Q: What does DFT (r2SCAN) give for cubic Ru1 S1 Se1 (P213)?
A: The V/N is 16.3 Å³/atom.

When BiPO4 (P3121) is measured, the volume is 15.08 Å³/atom (diffraction).
Q: What does DFT (r2SCAN) give for hexagonal bismuth phosphate (P3121)?
A: The V/N is 15.3 Å³/atom.

Task: estimate the r2SCANh result for tetragonal O48 P1 Rh8 Sr16 Ta7 (I4/m).
Answer: V/N 12.2 Å³/atom

Task: estimate the hybrid DFT (HSE06) result for trigonal Al2 Ca1 Ge2 O8 (P-3).
Answer: V/N 13.8 Å³/atom

Task: estimate the DFT (r2SCAN) result for cubic Ba1 Fe31 (Fm-3m).
Answer: V/N 12.2 Å³/atom

Q: What does DFT (r2SCAN) give for monoclinic C2 Ti3 (C2/m)?
A: The V/N is 12.1 Å³/atom.

Task: estimate the r2SCAN+rVV10 result for rhombohedral C4 Nb1 Zr3 (R-3m).
Answer: V/N 12.5 Å³/atom

Q: What does DFT (r2SCAN) give for hexagonal Ca1 Ni3 Zn2 (P6/mmm)?
A: The V/N is 14.5 Å³/atom.

Q: What does DFT (r2SCAN) give for orthorhombic strontium lanthanum gallate (SrLaGaO4) (P212121)?
A: The V/N is 14.8 Å³/atom.

Q: What does r2SCAN+rVV10 give for příbramite (copper antimony diselenide) (Pnma)?
A: The V/N is 23.6 Å³/atom.

Task: estimate the DFT (r2SCAN) result for orthorhombic Co6 Mn1 Ti5 (Cmmm).
Answer: V/N 13.1 Å³/atom

Q: What does hybrid DFT (HSE06) give for triclinic O10 Sn4 Ti1 (P-1)?
A: The V/N is 11.7 Å³/atom.